Calculated properties

formula  symmetry  system  functional  remark  result  measured
C6H2F4O2  #14  -  HSE06+D3(BJ)  -  theoretical lowest direct band-gap energy E_dir 4.348 eV  -
CaMgYTaO6  #216  -  HSE06+BSE  -  n_BSE(589 nm) 2.264  -
In3S4  #65  -3% [010] uniaxial strain  DFT-PBEsol  doubtful  total energy per atom referenced to zero strain 7.225 meV per atom  -
GaAlPAs  #25  -  SCAN  -  theoretical VBM–CBM gap 1.55 eV  -
Ag2Al2S2TeSe  #1  P1-ordered, unlike-pair fraction 58%  PET-OMat-S (machine-learned potential)  -  energy relative to the P1 ordering with 67% unlike pairs 65.20 meV per atom  -
Zr4Pt2NiPd  Pm  -  DFT-PBEsol  -  volume per atom 18.1 Å^3/atom  -
YNbSe4  #15  (100) biaxial strain, ε = +0.75%  DFT-r2SCAN  -  distance from Se to its farthest first-shell neighbor 3.023 angstrom; strain along the (100) plane normal -0.611 %  -
Hf2InP  #194  -  DFT-PBEsol  -  volume per atom 20.1 Å^3/atom  -
LuZrFeGe2  C2/m  -  DFT-HSE06  -  E_f -0.45 eV/atom  -
CdSiSe  #156  at 1 GPa  WC  -  theoretical VBM–CBM gap 0.00 eV  -
SnC6Si  Amm2  +2% uniaxial strain along [010], other dimensions held  rev-vdW-DF2  -  optical constant n at 193 nm 1.228; absorption index k at 193 nm 1.065  -
NpCuS2  #14  -  DFT-PBEsol  -  volume per atom 17.5 Å^3/atom  -
Au5Cu3  P4/mmm  -  DFT-r2SCAN  -  B_0 154 GPa  -
pyrochlore indium pyrosilicate  -  [001], [110] shear strain component = +5.4%  DD-r²SCANH  -  theoretical lowest direct band-gap energy E_dir 5.398 eV  -
CH5NO2  #7  at 4 GPa  r²SCAN+D4  -  theoretical VBM–CBM gap 4.51 eV  -
MnFe4Co2Pd  #139  -  DFT-PBEsol  doubtful  magnetocrystalline anisotropy energy (positive for an easy axis) 0.025 meV per atom; magneto-crystalline anisotropy energy (MAE) per volume (positive values favour an easy axis) 0.346 MJ/m³  -
PtCu3Al  Imm2  -  HISS  -  volume per atom 13.0 Å^3/atom  -
Al2B3As3Sb2  Imm2  -  PET-OMat-S (machine-learned potential)  without LO-TO splitting  top zone-centre optical mode 588 1/cm  -
Sr2Mg2SiGe  #11  -  DFT-PBEsol  -  volume per atom 25.4 Å^3/atom  -
Al2GaSb2As  #107  -  rMS-RPBEl  -  N(E) within ~0.2 eV of E_F 0.488 states/eV per atom  -
C3HClTe3  #14  -  rVV10  -  theoretical VBM–CBM gap 0.86 eV  -
Li2MgCl4  #65  -  PET-OMat-S (machine-learned potential)  -  modulus of rigidity (Hill average) 13.71 GPa; E_Hill 34.56 GPa; VRH Poisson's ratio 0.261; polycrystalline longitudinal sound velocity 4.456 km s⁻¹; polycrystalline transverse sound velocity 2.536 km s⁻¹; Debye temperature from elastic constants 309.0 K  -
WMoSe4  #187  P-6m2-ordered, unlike-pair fraction 50%  r²SCAN+D3(BJ)  -  volume per atom 20.5 Å^3/atom  -
Sr2CuF8  #12  -  GAM  -  theoretical VBM–CBM gap 0.00 eV  -
In3Ga3PAs5  #146  +1% [0001] uniaxial strain  DFT-r2SCAN  -  ⟨ε_⊥⟩ -0.181 %  -
Co4ZnGaN2  #187  -  DFT-r2SCAN  -  lattice parameter a 2.746 angstrom; lattice constant c 12.30 angstrom; ρ 8.246 g cm⁻³; mean nearest-neighbor separation 2.069 angstrom  -
EuAg  #62  -  DFT-PBEsol  -  lattice parameter a 7.685 angstrom; b-axis lattice constant 4.678 angstrom; lattice constant c 6.023 angstrom; ρ 7.971 g cm⁻³; mean nearest-neighbor separation 3.019 angstrom  a = 8.037, b = 4.764, c = 6.258 Å (diffraction, on the paper's own axes)
Sc2Hf5ZrN8  #139  (110) biaxial strain, ε = -2%  DFT-r2SCAN  -  volume per atom 11.1 Å^3/atom  -
CoPtAgCu  #25  at the lattice parameters of CoNiAgCu  DFT (LDA)  -  N(E) within ~0.2 eV of E_F 1.050 states/eV per atom; mean magnitude of the group velocity on the Fermi surface 2.782 10⁵ m/s; spin polarization near the Fermi level -57.83 %; largest local magnetic moment (spin contribution) 1.299 Bohr magnetons  -
ZrSnTe10  #38  at 6 GPa  r²SCAN+rVV10  -  lattice parameter a 12.33 angstrom; b-axis lattice constant 3.942 angstrom; lattice constant c 14.39 angstrom; ρ 7.056 g cm⁻³; mean nearest-neighbor separation 2.943 angstrom; minimum first-shell coordination distance d_min of Te 2.899 angstrom  -
Cr6InSi  #200  (001) biaxial strain, ε = +2%  DFT-r2SCAN  -  ρ 7.363 g cm⁻³; mean nearest-neighbor separation 2.120 angstrom; minimum first-shell coordination distance d_min of Si 2.503 angstrom; distance from Si to its farthest first-shell neighbor 2.561 angstrom; strain along the (001) plane normal -1.253 %  -
Fe13Ge3  #221  -0.75% [110] uniaxial strain  DFT-r2SCAN  -  N(E) within ~0.4 eV of E_F 0.634 states/eV per atom; spin polarization near the Fermi level -44.47 %; largest local magnetic moment (spin contribution) 2.884 Bohr magnetons; total energy per atom referenced to zero strain -0.031 meV per atom; uniaxial stress (+ tensile, − compressive) -0.044 GPa  -